compound  symmetry  case  functional  result  expt.
SrSmAl8  P4/mmm  -  DFT (PBEsol)  energy to promote an f electron to empty band states (Hubbard-I limit) 5.9 eV  -
CsMn2SnS6  Cmcm  -  DFT (PBE)  formation energy from the elements -0.71 eV per atom  -
hexagonal K<sub>3</sub>Pd(CN)<sub>3</sub>  P-62m  -  DFT (r2SCAN)  formation energy from the elements -0.38 eV per atom  -
tetragonal Na<sub>2</sub>Li<sub>3</sub>Mn<sub>3</sub>O<sub>8</sub>  P-4  -  r²SCAN+U  cell volume per atom 10.6 Å^3/atom  -
orthorhombic CaGeSi  Cmcm  -  DFT (PBE)  density 3.39 g/cm³; decomposition energy ΔE<sub>d</sub> (compound minus competing phases) 192 meV/atom; E<sub>coh</sub> per atom 3.65 eV per atom; D(E<sub>F</sub>) 0.48 per eV per atom  -
orthorhombic KHSO<sub>4</sub> (monopotassium sulfate)  Pna2<sub>1</sub>  gap: G0W0  the Bethe-Salpeter equation (on r²SCAN's bands)  lowest singlet exciton binding energy from the Bethe–Salpeter equation 1.541 eV; E(first non-dark singlet) − E(S<sub>1</sub>) 0.000 meV; singlet–triplet energy gap ΔE<sub>ST</sub> 261.9 meV  -
Li3Sr2MnN4  C2/c  -  DFT (r2SCAN)  magnetic moment 0.00 μB per atom  -
rock-salt holmium monoselenide  -  -  DFT (r2SCAN)  cell volume per atom 23.1 Å^3/atom  volume = 22.91 Å³/atom (diffraction)